First-principles data

Calculations on Si replacing S (SiS) (site 7 of 7) in Ag4CdGe2S7 (space group Cc) (sublattice concentration 1/14) with rev-vdW-DF2 (remark: doubtful: it includes the strain energy of another functional's geometry) yield a substitution energy E_sub of 2.16 eV.
With HSE12, we obtain for Sn substituting for In in Mg5Zn2In (space group Fmmm) (1 in 4) a density of states N(E) averaged over approximately E_F ± 0.4 eV of 0.327 states/eV per atom.
Calculations on Zn replacing W (ZnW) in δ-WN (sublattice concentration 1/18) with HSE06 hybrid DFT (remark: doubtful: it includes the strain energy of another functional's geometry) yield a substitution energy E_sub of -1.39 eV.
With HSE06 hybrid DFT, we obtain for the (100) surface plane of CaPtZnAl2 (space group I4mm) (12.4 Å thick film) a workfunction of 3.90 eV.
Calculations on TlHgAsS3 (space group Cmce) with DD-r2SCANH yield a theoretical maximum bandgap in the neighbourhood of the Fermi energy of 2.342 eV and a theoretical electronic gap between occupied and empty levels of 2.342 eV.
With r2SCAN+rVV10, we obtain for Zn replacing Pd (ZnPd) in PtPdCu6 (space group P4/mmm) (sublattice concentration 1/4) (remark: doubtful: it includes the strain energy of another functional's geometry) a substitution energy E_sub of -0.08 eV.
With DFT (PBEsol), we obtain for the (001) surface plane of CrCu8 (space group I4/mmm) (7.3 Å thick film) a workfunction of 4.61 eV.
Calculations on Mg2Pb3S3Se2 (space group R-3m) with r2SCAN meta-GGA yield a volume of 24.1 A^3/atom.
With DFT (PBEsol), we obtain for PdSeI2 (space group P-1) a volume of 28.2 A^3/atom.
Calculations on the (100) surface plane of SrLaCo (space group Cmcm) (5.9 Å thick film) with HSE06 hybrid DFT (remark: doubtful: a label or description may not fit the structure that was computed) yield a magnetic moment of 0.30 Bohr magnetons per atom.
With r2SCAN meta-GGA, we obtain for Y6Cu2ZnAg3 (space group I4mm) a density of states N(E) averaged over approximately E_F ± 0.4 eV of 0.692 states/eV per atom.
With DFT (PBEsol), we obtain for RbZn2BO3Cl2 (space group R32) a formation energy of -1.87 eV per atom.
Calculations on Nb replacing Ta (NbTa) in TaIr4Al5 (space group P4/mmm) (sublattice concentration 1/4) with HSE06 hybrid DFT yield a density of states N(E) averaged over approximately E_F ± 0.4 eV of 0.178 states/eV per atom.
With HISS, we obtain for a neutral Se vacancy (VSe) (site 2 of 3) in a sheet of HfSnSSe3 (24-atom host supercell) (remark: doubtful) an electron affinity (EA) of 4.84 eV.
Calculations on In substituting for Cd (site 2 of 2) in MgCd2Hg4Te7 (space group P1) (1 in 4) with PET-OMat-S (machine-learned potential) yield a substitution energy E_sub of 0.25 eV.
With HSE06 hybrid DFT, we obtain for Ba2CuN2 (space group I4/mmm) a density of states N(E) averaged over approximately E_F ± 0.2 eV of 0.625 states/eV per atom.
Calculations on Ca4Ga2Al (space group R-3m) with WC yield a density of states N(E) averaged over approximately E_F ± 0.2 eV of 0.532 states/eV per atom.
With DFT (PBEsol), we obtain for Au replacing vanadium (Au_V) in Mg3V2O8 (space group Cmce) (sublattice concentration 1/4) an a-axis length of 6.174 angstrom, a b of 11.62 angstrom, a lattice constant c of 8.189 angstrom, a mean dopant–neighbour distance over the 4 closest atoms of 1.958 angstrom and a per-atom volume change ΔV/V_0 of 2.486 %.
Calculations on S substituting for Se (site 1 of 2) in a sheet of ReSeTe (1 in 12) with r2SCAN meta-GGA (remark: doubtful) yield an electron affinity (EA) of 3.83 eV.
Calculations on neutral antisite Ag on the Cl sublattice (AgCl) in Cs2AgPbCl6 (space group I4/m) (40-atom supercell, elemental reference states) with HSE06 hybrid DFT (remark: doubtful: it includes the strain energy of another functional's geometry) yield an E_f of 0.43 eV.
With DFT-LDA, we obtain for YPt4Ga2Al (space group R-3m) a density of states N(E) averaged over approximately E_F ± 0.4 eV of 0.293 states/eV per atom.
With HSE06 hybrid DFT, we obtain for NpCl4 (space group I41/amd) (remark: doubtful) a theoretical band gap of 2.43 eV.
Calculations on Ta3Nb9Cr4 (space group Pm-3m) with DFT (PBEsol) yield a volume of 15.9 A^3/atom.
Calculations on Ni replacing Pd (NiPd) (14-fold site) in Pd3B (space group Pnma) (sublattice concentration 1/24) with r2SCAN meta-GGA yield an a-axis length of 5.460 angstrom, a b of 7.610 angstrom, a lattice constant c of 4.845 angstrom, a mean dopant–neighbour distance over the 2 closest atoms of 2.068 angstrom and a per-atom volume change ΔV/V_0 of -0.993 %.
With DFT-LDA, we obtain for the (010) surface plane of Zr2TiC2 (space group C2/m) (9.3 Å thick film) (remark: doubtful: it includes the strain energy of another functional's geometry) a surface energy σ of 2.01 J/m^2.
With HSE06@PBE, we obtain for a two-dimensional crystal of BiSbSe2Te (space group R3m) (2 layers thick) an electron affinity (EA) of 4.56 eV.
Calculations on the (110) surface plane of MnCu3Al4 (space group P4/mmm) (10.3 Å thick film) with HISS yield an electron spin polarization in an energy window around E_F of -18.23 % and a maximum local spin moment of 4.227 μB.
Calculations on W2O3I4 (space group C2/m) with SCAN+rVV10 yield a formation energy of -1.26 eV per atom.
With DFT (PBEsol), we obtain for Rb2LiTiCl6 (space group P-3m1) a compression modulus of 15 GPa.
Calculations on the (010) surface of IrP2 (space group P21/c) (11.6 Å film) with r2SCAN meta-GGA yield a surface energy σ of 1.87 J/m^2.
With MACE-MPA-0 (machine-learned potential), we obtain for BaGa2Al4 (space group Cmmm) a volume of 21.8 A^3/atom.
With HSE06 hybrid DFT, we obtain for the (001) surface of LaSe2 (space group P21/c) (4.2 Å film) a theoretical band gap of 3.07 eV. Measurements on LaSe2 (P21/c) find a band gap of 1.06 eV (film, optical transmission).